DFT results

Task: estimate the LDA result for ScSBr (C2/m).
Answer: wavenumber of the lowest-lying optical phonon at the Brillouin zone centre (negative if imaginary) 38.67 cm⁻¹

Q: What does HISS give for Al4P3N (Pm-3m) (remark: doubtful: the cell and its end members may not have kept one structure)?
A: The mixing energy relative to AlN and AlP in the Fm-3m structure is 450.0 meV/atom.

Q: What does GAM give for Ti3Mn2Fe (P4/mmm) (remark: doubtful)?
A: The magnetic moment is 0.50 Bohr magnetons per atom.

Q: What does PET-OMAD-S (machine-learned potential) give for BaLaCd2Zn2 (P-3m1)?
A: The wavenumber of the lowest-lying optical phonon at the Brillouin zone centre (negative if imaginary) is 51.45 cm⁻¹.

Q: What does r²SCAN give for LaCuSb (P63/mmc) (remark: doubtful)?
A: The phonon contribution to the basal-plane electrical resistivity at 300 K is 118.5 micro-ohm cm, the c-axis electron-phonon resistivity at 300 K is 212.6 micro-ohm cm, the electron-phonon coupling constant λ is 1.113 and the mean free path l_e of conduction electrons at 300 K is 1.426 nm.

Q: What does GFN1-xTB (tight binding) give for Be4Te3O (P-43m)?
A: The aggregate compressional wave velocity V_P is 5.458 km/s, the speed of sound (shear waves, polycrystal) is 3.235 km/s and the Debye temperature derived from elastic moduli is 407.0 K.

Q: What does HSE12s give for Ba2Au4ZnGaIn2 (C222) (+2% biaxial strain in the (001) plane)?
A: The atomic volume is 25.4 Å³ per atom.

Q: What does HSE give for zincblende SiGe (at 1.5 GPa)?
A: The theoretical E_g (direct) is 2.809 eV.

Q: What does r²SCAN give for YNbSe4 (C2/c) (+1% biaxial strain in the (010) plane)?
A: The atomic volume is 25.2 Å³ per atom.

Q: What does HSE give for CoAlSi (P21/m) (remark: without LO-TO splitting)?
A: The highest phonon wavenumber at q = 0 (without LO–TO splitting) is 463 cm⁻¹.

Task: estimate the HISS result for Hf3Si5C8 (P3m1).
Answer: theoretical E_g (direct) 1.734 eV

Task: estimate the GGA-PBEsol result for CaZrO3 (R3c).
Answer: compression modulus 154 GPa
Experiment gives CaZrO3 (Pnma) a bulk modulus of 154 GPa.

Q: What does BLYP give for Mg2NF (R-3m)?
A: The atomic volume is 11.8 Å³ per atom.
In experiments on Mg2NF (I41/amd), the volume is 11.00 Å³/atom (diffraction).

Q: What does r²SCAN give for BaLa2O4 (Cmcm)?
A: The theoretical VBM–CBM gap is 3.06 eV.

Q: What does LDA give for CsRbCaF4 (I4mm)?
A: The CBM effective mass is 0.51 m₀.

Q: What does rev-vdW-DF2 give for PdSnTe4 (C2/m)?
A: The atomic volume is 29.9 Å³ per atom.

Q: What does optB88-vdW give for YBiO2F2 (P-4m2)?
A: The atomic volume is 14.5 Å³ per atom.

Task: estimate the LDA result for CaMg2AsBi (P3m1).
Answer: theoretical VBM–CBM gap 0.49 eV

Q: What does GGA-PBEsol give for alpha-Sr2VO4 (I4/mmm) (+2.4% biaxial strain in the (100) plane)?
A: The wavenumber of the lowest-lying optical phonon at the Brillouin zone centre (negative if imaginary) is 114.1 cm⁻¹.

Q: What does r²SCAN give for Mg5Se2Te3 (I-4m2) (remark: without LO-TO splitting)?
A: The highest phonon wavenumber at q = 0 (without LO–TO splitting) is 303 cm⁻¹.

Task: estimate the HSE06+D3(BJ) result for ZrMoS4 (Pm) (+3% biaxial strain in the (001) plane, other dimensions held).
Answer: average DOS within approximately ±0.2 eV of the Fermi level 0.196 states/eV per atom, E_strained − E_unstrained 24.07 meV/atom and mean biaxial stress (tension positive) 6.657 GPa

Q: What does r2SCAN+SOC give for PtCd2 (Fm-3m) (remark: doubtful)?
A: The average DOS within approximately ±0.4 eV of the Fermi level is 0.342 states/eV per atom.

Q: What does HSE give for CdHgMg4S6 (P3m1)?
A: The atomic volume is 23.7 Å³ per atom.

Task: estimate the PET-OMat-S (machine-learned potential) result for Nb2CrMn (Fm-3m) (+1% uniaxial strain along [001]).
Answer: atomic volume 14.8 Å³ per atom

Task: estimate the MACE-MPA-0 (machine-learned potential) result for CsTlLi2Sn2S4 (Cm).
Answer: formation energy from the elements -0.81 eV/atom

Task: estimate the rVV10 result for YSeI (Pmmn).
Answer: atomic volume 35.2 Å³ per atom

Task: estimate the PET-OMat-S (machine-learned potential) result for Cs2NaLiZn2Se4 (C222).
Answer: wavenumber of the lowest-lying optical phonon at the Brillouin zone centre (negative if imaginary) 40.27 cm⁻¹

Task: estimate the PET-OMAD-S (machine-learned potential) result for In3AsSb2 (P-4m2).
Answer: directionally averaged lattice thermal conductivity κ_L at 300 K 7.593 W/m-K, lattice contribution to the thermal conductivity normal to the c axis at 300 K 8.169 W/m-K, lattice thermal conductivity parallel to c (300 K) 6.441 W/m-K and average κ_L at 300 K (isotopically pure) 7.616 W/m-K

Q: What does GGA-PBEsol give for NbAg2Au (I4/mmm)?
A: The density ρ is 12.52 g/cm^3, the average nearest-neighbour interatomic distance is 2.823 Å, the lattice parameter along the a axis is 4.246 Å, the c-axis length is 7.441 Å and the average Nb-site bond length (12 nearest neighbors) is 2.883 Å.

Q: What does GGA-PBEsol give for Cs2HfCl4Br2 (I4/mmm)?
A: The compression modulus is 11 GPa.

Task: estimate the MACE-MPA-0 (machine-learned potential) result for NiSnF6 (R-3) (-3% uniaxial strain along [0001]).
Answer: E_strained − E_unstrained 2.520 meV/atom and axial stress under uniaxial loading (tensile positive) -1.703 GPa

Q: What does r²SCAN give for K2N3I (P4/mbm)?
A: The wavenumber of the lowest-lying optical phonon at the Brillouin zone centre (negative if imaginary) is 45.86 cm⁻¹.